Q: What does LDA+U give for Sr2MnZnO2Se2 [Cm] (on the lattice of Sr2MnZnO2S2)?
A: The net magnetic moment is 0.00 μB/atom.

Task: estimate the r2SCAN+SOC result for Fe2CoGe [No. 216].
Answer: net magnetic moment 1.48 μB/atom
Experiment gives it a saturation moment per atom of 1.25 μB (polycrystal, 5 K, SQUID magnetometry at 5 T).

Q: What does r2SCAN give for VPbO2 [R-3m] (+1% uniaxial strain along [11-20])?
A: The net magnetic moment is 0.45 μB/atom.

Task: estimate the PBEsol+SOC result for LaCeY6Ag4 [No. 139].
Answer: net magnetic moment 0.10 μB/atom

Q: What does r2SCAN give for YMoGe [No. 129] (on the lattice of YTaGe)?
A: The net magnetic moment is 0.15 μB/atom.

Q: What does LDA give for MnCoB [No. 46]?
A: The net magnetic moment is 0.80 μB/atom.

Q: What does PBEsol give for MnNi3Ga2 [No. 164] (+0.75% biaxial strain in the (0001) plane)?
A: The net magnetic moment is 0.65 μB/atom.

Q: What does r2SCAN+SOC give for Mn2Ge [No. 194] (+1% biaxial strain in the (0001) plane, other dimensions held)?
A: The net magnetic moment is 2.19 μB/atom.

Q: What does LDA give for Mo3Ni [Pm-3n] (on the lattice of Ta3Ni)?
A: The net magnetic moment is 0.00 μB/atom.

Q: What does HISS give for NiPt5Fe2 [No. 139] (-2.4% biaxial strain in the (001) plane)?
A: The net magnetic moment is 1.26 μB/atom.

Q: What does optB86b-vdW give for Sr2Fe2OS2Cl2 [No. 139] (+2% uniaxial strain along [001])?
A: The net magnetic moment is 0.89 μB/atom.

Task: estimate the LAK result for NiPtCl6 [No. 148].
Answer: net magnetic moment 0.25 μB/atom

Q: What does PBEsol+SOC give for BaOsAsO6 [No. 149] (remark: not the ground state)?
A: The net magnetic moment is 0.22 μB/atom.

Q: What does MS-PBEl give for SrMn2As2 [No. 139] (at 0.5 GPa)?
A: The net magnetic moment is 0.00 μB/atom.

Task: estimate the HSE06 result for Ca2RuZnO6 [No. 87].
Answer: net magnetic moment 0.20 μB/atom

Task: estimate the r2SCAN result for LaCoNiAs2 [No. 22] (remark: doubtful: it relaxed to a cell whose proportions differ from the given one's by over 8%).
Answer: net magnetic moment 0.35 μB/atom

Task: estimate the mBEEF result for CoNi2Ga [No. 123] (on the lattice of PtNi2Ga).
Answer: net magnetic moment 0.56 μB/atom

Task: estimate the BEEF-vdW result for TiV2CN2 [No. 156].
Answer: net magnetic moment 0.15 μB/atom

Q: What does HSE03 give for TiCrNiAl [No. 216]?
A: The net magnetic moment is 1.25 μB/atom.

Task: estimate the PBEsol result for DyZr2N3 [No. 164].
Answer: net magnetic moment 0.78 μB/atom

Q: What does HISS give for Nb6Mo4CoRu [No. 139]?
A: The net magnetic moment is 0.06 μB/atom.

Q: What does PBEsol give for Ba2LuFeO6 [Fm-3m] (remark: not the ground state)?
A: The net magnetic moment is 0.30 μB/atom.

Q: What does LDA give for MnO [No. 160]?
A: The net magnetic moment is 0.00 μB/atom.

Task: estimate the PBEsol result for Co2Ni [No. 164].
Answer: net magnetic moment 1.29 μB/atom